DFT results

| compound | space group | theory | remark | result | lab value |
|---|---|---|---|---|---|
| yttrium chromium fluoride YCrF₆ | Fm-3m, cubic | PBEsol | - | shear modulus (Hill average) 39.93 GPa; Young's modulus (Hill average) 105.1 GPa; elastic constant C11 250.7 GPa; elastic constant C12 17.53 GPa; elastic constant C44 15.60 GPa; largest spin moment on one atom 2.489 μB | - |
| intermetallic Fe₂Co₂Al | R-3m, rhombohedral | PET-OMat-S (machine-learned potential) | - | shear modulus (Hill average) 85.53 GPa; Young's modulus (Hill average) 219.0 GPa; elastic constant C11 321.7 GPa; elastic constant C12 104.8 GPa; elastic constant C13 77.76 GPa; elastic constant C33 329.7 GPa | - |
| Pb₄SrSeS₄ | Imm2, orthorhombic | PBEsol | - | shear modulus (Hill average) 30.47 GPa; Young's modulus (Hill average) 77.66 GPa; highest zone-centre vibration of the computed cell 231.6 cm⁻¹; energy of mixing from SrPb4Se5 and SrPb4S5 in the Immm structure -0.672 meV/atom; Poisson's ratio (Hill average) 0.274; longitudinal speed of sound in a polycrystal 3.729 km/s | - |
| Mn₃MgSTe₃ | Amm2, orthorhombic | PET-OMat-S (machine-learned potential) | not the ground state | shear modulus (Hill average) 12.90 GPa; Young's modulus (Hill average) 35.00 GPa; Poisson's ratio (Hill average) 0.356; longitudinal speed of sound in a polycrystal 3.717 km/s; transverse speed of sound in a polycrystal 1.756 km/s; elastic Debye temperature 189.4 K | - |
| Na2HgSiSSe3 | Cm | PET-OMAD-S (machine-learned potential) | - | shear modulus (Hill average) 9.74 GPa; Young's modulus (Hill average) 26.22 GPa; Poisson's ratio (Hill average) 0.345; longitudinal speed of sound in a polycrystal 3.003 km/s; transverse speed of sound in a polycrystal 1.459 km/s; elastic Debye temperature 167.7 K | - |
| ZrHfGeP | R3m, rhombohedral | PET-OMat-S (machine-learned potential) | - | shear modulus (Hill average) 44.58 GPa; Young's modulus (Hill average) 118.8 GPa; elastic constant C11 157.7 GPa; elastic constant C12 81.79 GPa; elastic constant C13 108.9 GPa; elastic constant C33 154.3 GPa | - |
| zircon-type VYO₄ | - | PBEsol | - | shear modulus (Hill average) 50.71 GPa; Young's modulus (Hill average) 135.6 GPa; elastic constant C11 248.2 GPa; elastic constant C12 50.75 GPa; elastic constant C13 87.23 GPa | Young's modulus 133 GPa, C11 244.5 GPa (zircon, 300 K, ultrasonic), C12 48.9 GPa, C13 81.2 GPa |
| Sb₂S₂Se | R-3m, rhombohedral | LDA | doubtful: it relaxed to a cell whose proportions differ from the given one's by over 8% | shear modulus (Hill average) 32.36 GPa; Young's modulus (Hill average) 80.27 GPa; elastic constant C11 107.8 GPa; elastic constant C12 32.05 GPa; elastic constant C13 33.71 GPa; elastic constant C33 63.15 GPa | - |